* In3P2As (space group P3m1), (11-20) slab, 8.3 Å film: PBE+D3 electron affinity 3.87 eV
* ZrSiO4 (space group I41/amd), (110) slab, 9.4 Å film: PBE electron affinity 3.60 eV
* NbSnS4 (space group P2/m): optB88-vdW lowest optical phonon at the zone centre (negative if imaginary) -109.8 cm⁻¹
* MgAl2TiN4 (space group P-6m2): PBEsol elastic constant C44 127.0 GPa, highest zone-centre vibration of the computed cell 764.3 cm⁻¹, Poisson's ratio (Hill average) 0.305, longitudinal speed of sound in a polycrystal 9.228 km/s, transverse speed of sound in a polycrystal 4.888 km/s, elastic Debye temperature 735.6 K
* HfNbS4 (space group P-3m1), Ta substituting for Nb, 1 in 4: PBE+D3(BJ) substitution energy -0.09 eV
* In2AsO5 (space group P-1): PBE bulk modulus 74 GPa
* Ta3W3C5 (space group Cm): optB88-vdW density of states within about 0.4 eV of the Fermi level 0.399 states/eV per atom
* InB3P2Sb2 (space group Pm): PBE density of states within about 0.4 eV of the Fermi level 0.280 states/eV per atom
* Bi2Sb2S3Te3 (space group C2/m): revTPSS calculated band gap 0.16 eV
* β-ZrNCl: LDA hole mass (harmonic mean over directions) 0.893 m_e
* CrTe (space group Fm-3m): PBE volume 23.6 Å³ per atom [measured: CrTe (P63/mmc): volume 21.31 Å³/atom (diffraction)]
* ordered GeS0.5Se0.5 (space group P21/m), free-standing 2D crystal, 2 layers: LDA ionization potential 4.94 eV [measured: GeS0.5Se0.5 (alloy, Pnma): ionisation energy 5.6 eV (XPS)]
* ordered Cd0.5Zn0.5Se (space group R3m), (11-20) slab, 8.1 Å film: HSE06@PBE ionization potential 6.28 eV
* TiS2 (space group P-3m1): PET-OMat-S (machine-learned potential) (remark: doubtful: it includes the strain energy of another functional's geometry) formation energy -1.26 eV per atom [measured: formation enthalpy -407.1 kJ/mol (A (low-temperature solid), 298 K)]
* BaTaS3 (space group P63/mmc), (10-10) slab, 17.6 Å film: PBE work function 2.99 eV
* K4ZnAsP (space group R3m): MACE-MPA-0 (machine-learned potential) volume 35.7 Å³ per atom
* CoNiSi4 (space group C2/m), (100) surface, 6.2 Å film: PBE (remark: doubtful: it includes the strain energy of another functional's geometry) surface energy 1.24 J/m²
* ordered CdCl1.5Br0.5 (space group P3m1), oxygen-on-bromine substitution, 1 in 4: r²SCANh+D4 (remark: doubtful) calculated widest gap near the Fermi level 2.273 eV
* PbSb2O6 (space group P-31m): PBE lattice constant a 5.382 Å, lattice constant c 5.471 Å, density 6.614 g/cm³, mean distance to the nearest neighbour 2.089 Å, mean distance from Sb to its 6 nearest neighbours 2.025 Å [measured: a = 5.295, c = 5.372 Å (diffraction)]
* HfO2 (space group P42/nmc), (100) surface, 8.8 Å film: PBE ionization potential 4.98 eV
* Fe2CoPd (space group P4/mmm): PBE bulk modulus 174 GPa
* Ru2CoNiAl4 (space group R-3m), neutral vacancy on the aluminum sublattice (8-fold site), 32-atom cell: PBEsol mean outward shift of the defect site's first shell of neighbours -0.032 Å, largest shift of a host atom 0.076 Å
* Hf2ZrTi2S10 (space group C2), sheet, 2 layers: rev-vdW-DF2 ionization potential 6.37 eV
* CdSnSb2 (space group R3m), phosphorus-on-antimony substitution (next to 1 Cd and 3 Sn), 1 in 14: r2SCAN (remark: doubtful: it includes the strain energy of another functional's geometry) substitution energy 0.40 eV
* alpha-SrSi2, (001) slab, 9.8 Å film: revPBE work function 3.44 eV
* Sb2S3 (space group C2/m), free-standing 2D crystal, 2 layers: HSE06@PBE ionization potential 6.25 eV
* TaWS2Se2 (space group P3m1), bromine-on-sulfur substitution (next to 3 W), 1 in 8: PET-OMat-S (machine-learned potential) (remark: doubtful: it includes the strain energy of another functional's geometry) substitution energy 1.30 eV
* Sn3GeS4Se4, free-standing 2D crystal: PBE mean distance to the nearest neighbour 2.576 Å, height between the outermost atoms 3.095 Å, lattice constant a 7.455 Å, mean distance from Sn to its 6 nearest neighbours 2.662 Å, mean distance from Ge to its 6 nearest neighbours 2.549 Å
* CuSn4, (110) slab, about 8 Å thick: PBE (remark: doubtful) density of states within about 0.2 eV of the Fermi level 0.400 states/eV per atom
* NaSbSeTe (space group R3m), (11-20) slab, 8.4 Å film: SCAN ionization potential 4.62 eV
* ScAlN2 (space group C2/m), neutral N vacancy (next to 2 Al and 4 Sc), 24-atom cell, from the pure elements: r²SCAN+D3(BJ)-ATM formation energy 4.38 eV
* TaNbP2 (space group Imm2), (010) surface, 6.6 Å film: PBE (remark: doubtful: it includes the strain energy of another functional's geometry) surface energy 2.69 J/m²